wurtzite SZn (#186), under biaxial strain of +1% in the (0001) plane / HSE06 / calculated minimum direct energy gap: 3.527 eV; vs observed: unstrained SZn (2H, P63mc): band gap 3.91 eV (2 K, gap at Gamma)
OZn (#216), under biaxial strain of +2.4% in the (001) plane / HSE06@PBE / calculated minimum direct energy gap: 2.336 eV; vs observed: unstrained OZn (zinc blende, F-43m): band gap 3.27 eV
TiS (P-6m2) / optB88-vdW / density of states within about 0.2 eV of the Fermi energy: 0.228 states/eV per atom / ⟨vF⟩: 2.104 10⁵ m/s
quartz (O₂Si) (#152), under biaxial strain of -1% in the (0001) plane / PET-OMat-S (machine-learned potential) / mean atomic volume: 13.1 Å³/atom; vs observed: unstrained O2Si (P3221): volume 12.56 Å³/atom (diffraction)
AuMg (#129), fixed TiAu cell / SCAN / density of states within about 0.2 eV of the Fermi energy: 0.294 states/eV per atom / ⟨vF⟩: 10.02 10⁵ m/s
BeLiSb (#129) / PBEsol (remark: doubtful) / static dielectric constant ε0: 17.3
CuIn₂Ni₃ (#187) / PBE / density of states within about 0.2 eV of the Fermi energy: 0.490 states/eV per atom
AsBi₃Mg₆ (#8) / LDA (remark: doubtful: it includes the strain energy of another functional's geometry) / ΔEf: -0.33 eV atom⁻¹
Al₂NP (#166) / PBE / elastic-constant Debye temperature TD: 527.4 K
GaInSe₄Tl₂ (#121) / rev-vdW-DF2 (remark: doubtful: it includes the strain energy of another functional's geometry) / mixing energy relative to TlInSe₂ and TlGaSe₂ in the I4/mcm structure: 1.188 meV per atom
Br₃ClH₄Sr₄ (#107) / PET-OMAD-S (machine-learned potential) / compression modulus: 37 GPa
RhTe (#194) / PBE / mean atomic volume: 20.4 Å³/atom; vs observed: volume 19.51 Å³/atom (diffraction)